Calculations on Cs2HgFBr3 (space group No. 71) with DFT-PBEsol (remark: without LO-TO splitting) yield a highest phonon wavenumber at q = 0 (without LO–TO splitting) of 220 cm⁻¹.
With DFT (r2SCAN), we obtain for Cd4SSe3 (space group No. 121) (remark: without LO-TO splitting) a highest phonon wavenumber at q = 0 (without LO–TO splitting) of 260 cm⁻¹.
With DFT (LDA), we obtain for delta′-NbN (uniaxial strain ∥ [0001]: +1.6%) (remark: without LO-TO splitting) a highest phonon wavenumber at q = 0 (without LO–TO splitting) of 661 cm⁻¹.
Calculations on YGa4ScN6 (space group No. 156) with DFT (r2SCAN) (remark: without LO-TO splitting) yield a highest phonon wavenumber at q = 0 (without LO–TO splitting) of 748 cm⁻¹.
Calculations on Mg6SSe2Te3 (space group No. 6) (under biaxial strain of +2.4% in the (100) plane) with DFT-PBEsol (remark: without LO-TO splitting) yield a highest phonon wavenumber at q = 0 (without LO–TO splitting) of 316 cm⁻¹.
With vdW-DF, we obtain for Hf2SnS4Se2 (space group No. 164) (remark: without LO-TO splitting) a highest phonon wavenumber at q = 0 (without LO–TO splitting) of 304 cm⁻¹.
Calculations on Ga4P3Sb (space group No. 38) with DFT (r2SCAN) (remark: without LO-TO splitting) yield a highest phonon wavenumber at q = 0 (without LO–TO splitting) of 360 cm⁻¹.
Calculations on Fr2K3Cl5 (space group C2/m) with DFT-PBEsol (remark: without LO-TO splitting) yield a highest phonon wavenumber at q = 0 (without LO–TO splitting) of 185 cm⁻¹.
Calculations on In3AlN3As (space group Cm) with PET-OMat-S (machine-learned potential) (remark: without LO-TO splitting) yield a highest phonon wavenumber at q = 0 (without LO–TO splitting) of 610 cm⁻¹.
Calculations on In5AlP4As2 (space group No. 156) with DFT (r2SCAN) (remark: without LO-TO splitting) yield a highest phonon wavenumber at q = 0 (without LO–TO splitting) of 435 cm⁻¹.
With DFT-PBEsol, we obtain for HgSb2Se2Cl2 (space group No. 12) (under biaxial strain of +2.4% in the (001) plane) (remark: without LO-TO splitting) a highest phonon wavenumber at q = 0 (without LO–TO splitting) of 201 cm⁻¹.
With hybrid DFT (HSE06), we obtain for FeCo2Ga (space group No. 225) (remark: without LO-TO splitting) a highest phonon wavenumber at q = 0 (without LO–TO splitting) of 250 cm⁻¹.
Calculations on wolframite-type InVO4 (space group No. 13) (under biaxial strain of +0.75% in the (100) plane) with DFT-PBEsol (remark: without LO-TO splitting) yield a highest phonon wavenumber at q = 0 (without LO–TO splitting) of 801 cm⁻¹. In the lab, unstrained InVO4 (Cmcm) shows a highest zone-centre phonon of 918 cm⁻¹ (Raman).
With DFT-PBEsol, we obtain for CaRh3GaGe (space group No. 187) (remark: without LO-TO splitting) a highest phonon wavenumber at q = 0 (without LO–TO splitting) of 299 cm⁻¹.
With DFT (r2SCAN), we obtain for Sc2S2Te (space group Immm) (+4.5% biaxial strain in the (100) plane, other dimensions held) (remark: without LO-TO splitting) a highest phonon wavenumber at q = 0 (without LO–TO splitting) of 281 cm⁻¹.
With B3LYP, we obtain for Li2GeSe3 (space group No. 44) (remark: without LO-TO splitting) a highest phonon wavenumber at q = 0 (without LO–TO splitting) of 341 cm⁻¹.
With DFT (r2SCAN), we obtain for NaAlBiH (space group No. 186) (remark: without LO-TO splitting) a highest phonon wavenumber at q = 0 (without LO–TO splitting) of 1667 cm⁻¹.
With DFT (r2SCAN), we obtain for In3GaP2Sb2 (space group No. 25) (remark: without LO-TO splitting) a highest phonon wavenumber at q = 0 (without LO–TO splitting) of 305 cm⁻¹.
With DFT-PBEsol, we obtain for Hf3TiO8 (space group Immm) (on the lattice of Hf3SiO8) (remark: without LO-TO splitting) a highest phonon wavenumber at q = 0 (without LO–TO splitting) of 863 cm⁻¹.
With DFT-PBEsol, we obtain for TaWTi2C4 (space group No. 25) (remark: without LO-TO splitting) a highest phonon wavenumber at q = 0 (without LO–TO splitting) of 701 cm⁻¹.
With DFT (r2SCAN), we obtain for CdSe (space group No. 160) (remark: without LO-TO splitting) a highest phonon wavenumber at q = 0 (without LO–TO splitting) of 198 cm⁻¹.
Calculations on Au2Al (space group No. 65) with PET-MAD-S 1.6 (machine-learned potential) (remark: without LO-TO splitting) yield a highest phonon wavenumber at q = 0 (without LO–TO splitting) of 254 cm⁻¹.
With PET-OMat-S (machine-learned potential), we obtain for MnCo2AuN (space group No. 123) (constrained to the MnCo2CuN lattice) (remark: without LO-TO splitting) a highest phonon wavenumber at q = 0 (without LO–TO splitting) of 607 cm⁻¹.
Calculations on Rb2PBr5 (space group I4mm) with hybrid DFT (HSE06) (remark: without LO-TO splitting) yield a highest phonon wavenumber at q = 0 (without LO–TO splitting) of 394 cm⁻¹.
With DFT (r2SCAN), we obtain for Ca4Mg2Sb3As (space group No. 8) (constrained to the Sr4Mg2Sb3As lattice) (remark: without LO-TO splitting) a highest phonon wavenumber at q = 0 (without LO–TO splitting) of 241 cm⁻¹.
With BEEF-vdW, we obtain for CuGa3As2Te2 (space group No. 115) (remark: without LO-TO splitting) a highest phonon wavenumber at q = 0 (without LO–TO splitting) of 240 cm⁻¹.
Calculations on CdPt5P (space group No. 123) (constrained to the MgPt5P lattice) with DFT (r2SCAN) (remark: without LO-TO splitting) yield a highest phonon wavenumber at q = 0 (without LO–TO splitting) of 347 cm⁻¹.
Calculations on LiK2AlCl6 (space group No. 225) with SevenNet-0 (machine-learned potential) (remark: without LO-TO splitting) yield a highest phonon wavenumber at q = 0 (without LO–TO splitting) of 345 cm⁻¹.
With DFT (r2SCAN), we obtain for Ni2C (space group No. 140) (remark: without LO-TO splitting) a highest phonon wavenumber at q = 0 (without LO–TO splitting) of 437 cm⁻¹.
With DFT-PBEsol, we obtain for PtSTe (space group F-43m) (remark: without LO-TO splitting) a highest phonon wavenumber at q = 0 (without LO–TO splitting) of 320 cm⁻¹.
With DFT-PBEsol, we obtain for HfIr2Ga (space group No. 139) (under biaxial strain of -0.8% in the (001) plane) (remark: without LO-TO splitting) a highest phonon wavenumber at q = 0 (without LO–TO splitting) of 203 cm⁻¹.
Calculations on In3Ga2P4Sb (space group No. 8) with MACE-MPA-0 (machine-learned potential) (remark: without LO-TO splitting) yield a highest phonon wavenumber at q = 0 (without LO–TO splitting) of 335 cm⁻¹.